Sodium incorporated on the cadmium sublattice in tetragonal CdCu2GeSe4 (on 1 of 4 sublattice sites) was studied in HSE06, where its computed maximum gap around the Fermi energy equals 0.974 eV and its computed energy separation between the highest filled and lowest empty states equals 0.000 eV. In the lab, undoped CdCu2GeSe4 (tetragonal stannite, I-42m) shows a band gap of 1.2 eV (single crystal, 300 K, optical absorption).
Within HSE06, the neutral palladium vacancy (site 1 of 5) in tetragonal AuPd14Zr (space group P4/mmm) (relative to the pure elements, supercell of 32 atoms) (remark: doubtful: it includes the strain energy of another functional's geometry) is found to have an E_f of 1.77 eV.
Within r2SCAN+rVV10, the hexagonal AlAgCo2 (11-20) surface (space group P-6m2) (t_film = 4.0 Å) is found to have a net spin moment of 0.90 μB per atom.
Within HISS, the (010) surface of SiC (space group Amm2) (9.4 Å film) (remark: doubtful: it includes the strain energy of another functional's geometry) is found to have an E_surf of 2.94 J/m². In experiments on SiC (phase not stated), the mean surface energy is 2.8 J/m² (ceramic).
Within HSE06+D3, Hf2SnSe5Te (space group Cm) is found to have a length of lattice vector a of 14.66 angstrom, a b lattice parameter of 3.805 angstrom, a c of 9.215 angstrom, a ρ of 6.736 g/cm^3, a mean nearest-neighbour distance of 2.660 angstrom and a β angle of the conventional unit cell of 106.8 °.
Within PBEsol, lead incorporated on the germanium sublattice in tetragonal Al4Pt3Sr2Ge (space group P-4m2) (on 1 of 4 sublattice sites) is found to have an electronic DOS in a window of about ±0.4 eV centered on the Fermi energy of 0.486 states/eV per atom.
The neutral nickel vacancy (site 1 of 5) in monoclinic Ni8Pt3Fe (space group P2/m) (24 atoms per supercell) was studied in PBEsol, where its electronic DOS in a window of about ±0.4 eV centered on the Fermi energy equals 1.367 states/eV per atom, its electron spin polarization in an energy window around EF equals -44.00 %, its total spin moment ms of the cell equals 17.45 Bohr magnetons and its largest on-site spin moment equals 2.965 Bohr magnetons.
Within PET-OMat-S (machine-learned potential), Pt6Pd5Ga (space group Immm) is found to have an E_form of -0.18 eV atom⁻¹.